Simulation summary

According to DFT-LDA, Au<sub>3</sub>CuBi<sub>2</sub>In<sub>2</sub>Sn in P3m1 (remark: doubtful: the cell and its end members may not have kept one structure) has an energy of mixing ΔE<sub>mix</sub> (reference states: Au<sub>3</sub>Bi<sub>3</sub>In<sub>2</sub>Sn and Au<sub>3</sub>Cu<sub>3</sub>In<sub>2</sub>Sn, both in space group P3m1) of 45.00 meV/atom.

At the RPBE level, a neutral Si interstitial in Ge2Si in P3m1 (36-atom cell) shows a computed HOMO-LUMO gap of 0.000 eV.

According to r2SCAN meta-GGA, Al<sub>6</sub>P<sub>2</sub>Sb<sub>3</sub>As in Cm has an energy of mixing ΔE<sub>mix</sub> (reference states: Al<sub>3</sub>PAs<sub>2</sub> and Al<sub>3</sub>PSb<sub>2</sub>, both in space group Cm) of 10.82 meV/atom.

At the DFT (PBE) level, the (110) facet of ZnTe (zinc telluride) (slab thickness = 8.7 Å) shows a conduction band minimum below the vacuum level of 3.5 eV. Experiment gives ZnTe (cubic, F-43m) an electron affinity of 3.53 eV (298 K).

At the DFT (PBE) level, an orthorhombic copper(II) sulfide(001) slab (slab thickness = 21.9 Å) shows a DOS within ~0.2 eV of E<sub>F</sub> of 0.254 states/eV per atom.

At the DFT (PBEsol) level, Ti2TaMo3 in Cmmm shows a lowest optical-branch frequency at the BZ center (negative for an imaginary mode) of 52.37 cm^-1.

According to DFT (PBE), neutral lithium at an interstitial site in CdSnMoO<sub>6</sub> in P312 (vs. pure elements, 27 atoms/cell) has a formation energy E<sub>f</sub> of -2.5 eV.

At the DFT (PBE) level, Na<sub>3</sub>LiC<sub>4</sub> in Pmm2 shows an average high-frequency dielectric constant of 2.716.

According to GFN1-xTB (tight binding), 4H-silicon carbide (-1.6% biaxial strain in the (0001) plane) has a computed largest spacing between adjacent energy levels near the Fermi level of 2.098 eV and a computed HOMO-LUMO gap of 2.098 eV. In the lab, unstrained SiC (4H, P63mc) shows a band gap of 3.2 eV (scanning tunnelling spectroscopy).

At the PBEsol+D3(BJ) level, an atomically thin sheet of In<sub>2</sub>SeS in Cm (2-layer) (remark: doubtful) shows a VBM depth below vacuum of 5.8 eV.

According to DFT (PBE), a (110)-oriented slab of InPbTe<sub>2</sub> (around 13 Å thick, {100} surface in the parent cubic setting, substitutional Sn on the outermost Pb sites) (remark: doubtful) has a DOS within ~0.2 eV of E<sub>F</sub> of 0.364 states/eV per atom.

At the MS2 level, a LiAgCl<sub>2</sub>(110) slab in P4/mmm (slab thickness = 10.7 Å) shows a VBM depth below vacuum of 5.1 eV.

According to DFT (PBEsol), a GdYN<sub>2</sub>(110) slab in P4/mmm (slab thickness = 4.9 Å) has a specific surface energy of 1.0 J/m^2.

At the DFT-LDA level, the (001) surface of AlN in Fm-3m (10.1 Å film) shows a specific surface energy of 1.7 J/m^2.

According to vdW-DF2, VSnS<sub>2</sub>Se<sub>2</sub> in C2/m has a total magnetic moment per atom of 0.1 μB per atom.

At the DFT (PBEsol) level, ThRhGa in P-62m shows a mean atomic volume of 20 Å^3/atom.

At the PET-OMat-S (machine-learned potential) level, a L10 CoPt(110) slab (slab thickness = 9.5 Å) shows a specific surface energy of 2.2 J/m^2.

At the r2SCAN meta-GGA level, GeHf<sub>3</sub>Si<sub>2</sub>N<sub>8</sub> in Pm (remark: doubtful: it includes the strain energy of another functional's geometry) shows an E<sub>form</sub> of -1.3 eV/atom.

At the DFT (PBE) level, vanadium at the tungsten position in tetragonal tungsten trioxide in P4/ncc (V doping level: 25%) (remark: doubtful) shows a volumetric strain based on volume per atom of -1.597 %.

According to DFT (PBE), NaLiS<sub>2</sub> in P3m1 has a mean atomic volume of 20 Å^3/atom.

At the MACE-MPA-0+D3(BJ) (machine-learned potential) level, TiVP<sub>4</sub>O<sub>14</sub> in P1 shows a mean atomic volume of 13 Å^3/atom.

According to PW91, a β-copper(I) iodide(10-10) slab in P6<sub>3</sub>mc (slab thickness = 3.6 Å) has a conduction band minimum below the vacuum level of 2.4 eV. When CuI (F-43m) is measured, the electron affinity is 3 eV.

According to DFT (PBEsol), FeCoPd in I4mm has a bulk modulus K of 185 GPa.

At the DFT (PBE) level, Ba2ScTaO6 in Amm2 shows a bulk modulus K of 118 GPa.